With DFT-r2SCAN, we obtain for AuAg3 (space group Cmcm) a volume of 17.4 Å^3/atom.

With DFT-PBEsol, we obtain for FeZr2Hf4As2 (space group Amm2) a volume of 18.4 Å^3/atom.

With SCAN+rVV10, we obtain for SbSeBr (space group P3m1) a volume of 29.8 Å^3/atom.

Calculations on Ni2Ru3Rh (space group Pm) with SevenNet-0 (machine-learned potential) yield a volume of 13.1 Å^3/atom.

Calculations on AlAgPdHf (space group F-43m) with MS-PBEl yield a volume of 16.8 Å^3/atom.

With rSCAN, we obtain for Cr3Si-type AlNb3 a volume of 17.3 Å^3/atom.

With DFT-r2SCAN, we obtain for Tl2LaAcTeSe3 (space group Pm) a volume of 35.0 Å^3/atom.

Calculations on CuCs3FrBr3 (space group Amm2) with DFT-PBEsol yield a volume of 47.2 Å^3/atom.

With DFT-PBEsol, we obtain for Sc3Bi2LaO9 (space group Cm) a volume of 13.5 Å^3/atom.

With DFT-PBEsol, we obtain for Ti2TaCrN3 (space group C2/m) a volume of 10.3 Å^3/atom.

Calculations on LiNbO3-type ZnSnO3 (space group R3c) with WC yield a volume of 11.5 Å^3/atom.

With DFT-PBEsol, we obtain for CuMoTi (space group P4/nmm) a volume of 14.2 Å^3/atom.

Calculations on Sr2PtCd3Al4 (space group P-4m2) with PET-MAD-S 1.6 (machine-learned potential) yield a volume of 22.9 Å^3/atom.

With DFT-r2SCAN, we obtain for ZrHf2Sc8 (space group P-1) a volume of 24.1 Å^3/atom.

With DFT-r2SCAN, we obtain for VTa4S8 (space group Cm) a volume of 18.6 Å^3/atom.

Calculations on Mo2TaSe3S3 (space group Cm) with r2SCAN+D3(BJ) yield a volume of 19.7 Å^3/atom.

With DFT-PBEsol, we obtain for Al8In (space group I4/mmm) a volume of 17.3 Å^3/atom.

With DFT-PBEsol, we obtain for Y3PSb2 (space group Fmmm) a volume of 26.4 Å^3/atom.

Calculations on In6Al7 (space group R-3m) with PET-MAD-S 1.6 (machine-learned potential) yield a volume of 20.6 Å^3/atom.

With DFT (LDA), we obtain for HgCu2SiSSe3 (space group Cm) a volume of 21.0 Å^3/atom.

Calculations on FeAl3La4C4N4 (space group I-42m) with DFT-r2SCAN yield a volume of 13.2 Å^3/atom.

With DFT-r2SCAN, we obtain for Cu2SiSeTe2 (space group Cmc2_1) a volume of 24.1 Å^3/atom.

Calculations on HfIn2SiO7 (space group Cm) with DFT-r2SCAN yield a volume of 13.5 Å^3/atom.

With DFT-PBEsol, we obtain for YFeRuAsP (space group C2) a volume of 15.3 Å^3/atom.

Calculations on NbSe4 (space group P4/mcc) with PET-OMat-S (machine-learned potential) yield a volume of 22.8 Å^3/atom.

Calculations on Sc8AsP5S2 (space group Immm) with DFT-r2SCAN yield a volume of 18.7 Å^3/atom.

Calculations on Sc3C (space group Immm) with r2SCAN+SOC yield a volume of 19.6 Å^3/atom.

Calculations on BiYS (space group P4/nmm) with DFT-PBEsol yield a volume of 24.7 Å^3/atom.

Calculations on Al3Pd2IrY3 (space group P-62m) with DFT-r2SCAN yield a volume of 19.7 Å^3/atom.

With DFT-HSE06, we obtain for CeCs2I5Br (space group Cm) (remark: doubtful: this method may have relaxed the cell to another structure than the given one) a volume of 48.8 Å^3/atom.

Calculations on ZnPt3Sb2 (space group Cmcm) with r2SCAN+rVV10+SOC yield a volume of 19.1 Å^3/atom.

As measured, SnFe2U2 (P4/mbm) has a volume of 18.34 Å³/atom (diffraction). With DFT-r2SCAN, we obtain for SnFe2U2 (space group P4/mbm) a volume of 17.4 Å^3/atom.